We ran DFT-HSE06 on orthorhombic MgZrO3 (space group No. 74) and found that its average volume per atom is 12 Å³/atom.

We ran PET-OMAD-S+D3(BJ) (machine-learned potential) on orthorhombic InTaO4 (space group No. 65) and found that its average volume per atom is 12 Å³/atom. As measured, InTaO4 (P2/c) has a volume of 11.98 Å³/atom (diffraction).